First-principles data

defect chalcopyrite ZnGa2S4 (I-4) was studied in GGA-PBEsol, where its bulk modulus K equals 48 GPa.
tetragonal PbTiO3 (P4mm) (-3% biaxial strain in the (001) plane, other dimensions held) was studied in HSE, where its calculated minimum direct band gap equals 3.712 eV.
Within PET-OMAD-S (machine-learned potential), AlB2P2As (I-4m2) (+0.5% uniaxial strain along [001]) is found to have a V/N of 15.0 Å³ per atom.
K4I3F (Pm-3m) was studied in GGA-PBE, where its formation energy equals -1.73 eV per atom.
Within GGA-PBEsol, WTaC2 (Imm2) (on the lattice of WMoC2) is found to have an average distance from each atom to its closest neighbor of 2.158 angstrom and an average nearest-neighbor distance at the 6-coordinate Ta site of 2.195 angstrom.
Within HSE06@PBE, CuPt-ordered GaAlAs2 is found to have a calculated energy band gap of 1.63 eV.
Al2PAs (P-4m2) (+1.5% biaxial strain in the (001) plane) was studied in DFT-LDA, where its calculated minimum direct band gap equals 1.273 eV.
In (I4/mmm) (+1.5% biaxial strain in the (110) plane, other dimensions held) was studied in GGA-PBEsol, where its N(E) within ~0.2 eV of E_F equals 0.452 states/eV per atom, its average Fermi velocity equals 14.84 10⁵ m/s, its direction-averaged Drude plasma frequency equals 10.40 eV, its mean ρ_0 × λ over crystal directions equals 7.260 10⁻¹⁶ Ω m² and its average in-plane stress (tensile positive) equals 1.385 GPa. Experiment gives unstrained In (I4/mmm) a plasma energy of 10.9 eV (unrestricted Drude plus two-Lorentz fit).
Within GGA-PBEsol, B1 ScSb (at 1.5 GPa) is found to have a V/N of 24.0 Å³ per atom. When ScSb (Fm-3m) at ambient pressure is measured, the volume is 24.87 Å³/atom (diffraction).
Ga3Pt (Pm-3n) was studied in GGA-PBEsol, where its formation energy equals -0.30 eV per atom.
Within GGA-PBEsol, γ-VH2 (Fm-3m) (-0.5% biaxial strain in the (001) plane) is found to have a product of resistivity and electron mean free path in the ab plane of 7.134 10⁻¹⁶ Ω m², a ρλ figure of merit for c-axis transport of 6.834 10⁻¹⁶ Ω m², an E(ε) − E(0) of 0.311 meV per atom and an average in-plane stress (tensile positive) of -1.706 GPa.
zinc-blende InP (F-43m) (-2.25% uniaxial strain along [001]) was studied in GW (G0W0@LDA), where its calculated energy band gap equals 1.19 eV. When unstrained InP (zincblende, F-43m) is measured, the band gap is 1.42 eV.
Within r²SCAN, TaNbC (P3m1) is found to have a bulk modulus K of 253 GPa.
LaY3S4 (Pm-3m) was studied in PET-OMAD-S (machine-learned potential), where its V/N equals 21.5 Å³ per atom.
BAlSb2 (P-4m2) was studied in GGA-PBEsol, where its volumetric mass density equals 5.004 g/cm^3, its average distance from each atom to its closest neighbor equals 2.417 angstrom, its a equals 3.985 angstrom, its unit cell dimension c equals 5.879 angstrom and its average nearest-neighbor distance at the 4-coordinate B site equals 2.352 angstrom.
Within r²SCAN, TaBe2 (Fd-3m) is found to have a formation energy of -0.22 eV per atom.
Within PBE+rVV10L, rock-salt SnAs is found to have a V/N of 24.1 Å³ per atom.
TaTiGe2Si2 (F222) was studied in PET-MAD-S 1.6 (machine-learned potential), where its V/N equals 15.0 Å³ per atom.
W2N (I4_1/amd) (on the lattice of Ti2N) was studied in GGA-PBEsol, where its average distance from each atom to its closest neighbor equals 2.055 angstrom and its average nearest-neighbor distance at the 3-coordinate W site equals 2.131 angstrom.
Within GGA-PBEsol, Ni2ZrSi2 (I4/mmm) is found to have a bulk modulus K of 185 GPa.
Within GGA-PBEsol, Zn2SeTe (P-4m2) (at 6 GPa) (remark: without LO-TO splitting) is found to have an ω_max(Γ) of 236 cm⁻¹.
Within GGA-PBE, Re3Ga (Pm-3n) is found to have a formation energy of 0.28 eV per atom.
Within GGA-PBEsol, Ti2RuC (P6_3/mmc) is found to have a minimum optical phonon frequency ω_min at the Γ point (imaginary modes negative) of 52.70 cm⁻¹.
OsSe2 (P4_2/mnm) was studied in DFT-LDA, where its N(E) within ~0.2 eV of E_F equals 0.338 states/eV per atom.
Within r²SCAN, AuCuIn (F-43m) is found to have a formation energy of -0.04 eV per atom.
L12 Cu3Pd (Pm-3m) was studied in LAK (remark: doubtful: it includes the strain energy of another functional's geometry), where its formation energy equals -0.06 eV per atom.
Within GGA-PBEsol, rutile SnO2 (P4_2/mnm) (-0.5% biaxial strain in the (001) plane) is found to have an a of 4.747 angstrom, a unit cell dimension c of 3.225 angstrom, a volumetric mass density of 6.888 g/cm^3, an average distance from each atom to its closest neighbor of 2.057 angstrom, a shortest center-to-vertex distance in the Sn coordination polyhedron of 2.057 angstrom and a maximum distance from Sn to its first-shell neighbors of 2.071 angstrom. As measured, unstrained SnO2 (cassiterite, P42/mnm) has a density of 6.9 g/cm³ (specific gravity). As measured, unstrained SnO2 (rutile, P42/mnm) has a = 4.74, c = 3.19 Å.
ScInN2 (P-4m2) (+1% biaxial strain in the (001) plane) was studied in GGA-PBEsol, where its electron effective mass m* equals 0.27 m0.
Within DFT-LDA, TaN (P-62m) (at 3 GPa) is found to have a N(E) within ~0.2 eV of E_F of 0.094 states/eV per atom.
Within GGA-PBEsol, TiAgAl2 (P-6m2) is found to have an elastic modulus C13 of 71.61 GPa, an elastic modulus C33 of 231.3 GPa, an elastic modulus C44 of 70.60 GPa, a direction-averaged Drude plasma frequency of 3.781 eV, an in-plane Drude plasma frequency of 4.397 eV and a Drude plasma frequency for light polarized along c of 2.058 eV.
Within GGA-PBEsol, rock-salt BaSe (Fm-3m) (at 3 GPa) is found to have an electron effective mass m* of 0.37 m0.
B1 KF (+2% biaxial strain in the (001) plane, other dimensions held) was studied in GGA-PBEsol, where its calculated minimum direct band gap equals 5.910 eV. As measured, unstrained KF (Fm-3m) has a band gap of 10.8 eV.